According to optB88-vdW, HfSn₂S₅Se (space group Cm) (-4.5% uniaxial strain along [001]) has a strain energy of 6.599 meV/atom and a uniaxial stress (+ tensile, − compressive) of -2.162 GPa.

According to DFT-HSE06, Ti2TaGe6 (space group C222) has a ΔE_f of -0.4 eV per atom.

At the EAM (force field) level, L12 TiPt3 (space group Pm-3m) shows a lowest ω_opt(Γ) (< 0 if imaginary) of 92.20 cm-1.

At the DFT-r2SCAN level, MgFeO₄ (space group Pnc2) (on the lattice of MgRuO4) (remark: without LO-TO splitting) shows a maximum zone-center phonon frequency (no LO-TO splitting) of 720 cm-1.

At the DFT-HSE06 level, Cu₂HgSnSTe₂Se (space group Cm) (remark: doubtful) shows a calculated minimum direct band gap of 0.309 eV.

According to LAK, CaNbOsGa (space group F-43m) (remark: doubtful) has a conduction-band effective mass of 0.22 m0.

According to r²SCAN+D3(BJ), YBr3 (space group R-3) has an a of 7.087 Å, a cell length c of 19.13 Å, a density of 3.934 g/cm^3, a mean distance to the closest neighbouring atom of 2.796 Å and a mean Y–neighbor distance (6 nearest neighbors) of 2.796 Å. When it is measured, a = 7.072, c = 19.15 Å (BiI3 type) and the density is 3.95 g/cm³ (FeCl3 type).

At the DFT-r2SCAN level, TiIr2Al (space group Fm-3m) shows an average volume per atom of 14 A^3/atom.

According to PET-OMAD-S (machine-learned potential), cubic potassium tantalate (+2.4% shear strain between [110] and [001]) has a direction-averaged lattice contribution to the thermal conductivity at room temperature of 14.21 W/mK and a κ_l,avg (300 K, no isotope scattering) of 14.29 W/mK. Experimentally, unstrained KTaO3 (Pm-3m) has a thermal conductivity of 13.4 W/(m K) (300 K, 3-omega).

According to SCAN0, Li2MgH4 (space group I4/mmm) has an average volume per atom of 10 A^3/atom.

At the DFT-r2SCAN level, Ta₂Ru₃VN₆ (space group P-6m2) shows an electronic density of states near the Fermi level (within about 0.4 eV) of 0.735 states/eV per atom.

According to DFT-HSE06, BaCaAu₂Ag₂ (space group P-3m1) (at 4 GPa) (remark: without LO-TO splitting) has a maximum zone-center phonon frequency (no LO-TO splitting) of 190 cm-1.

At the DFT-PBEsol level, BeMgCd2Te3Se (space group Cm) shows a calculated electronic band gap of 1.3 eV.

At the DFT-r2SCAN level, RbScGeBr₃Cl₃ (space group P1) shows an a of 6.899 Å, a unit-cell parameter b of 6.906 Å, a cell length c of 7.366 Å, a density of 2.996 g/cm^3 and a mean distance to the closest neighbouring atom of 2.648 Å.

At the DFT-r2SCAN level, Ti₃VCN₃ (space group Pmm2) shows an electron-phonon interaction constant lambda of 0.933 and an electronic mean free path at room temperature of 2.216 nm.

At the DFT (LDA) level, Hf2ZrGeO8 (space group I-42m) shows a calculated minimum direct band gap of 4.282 eV.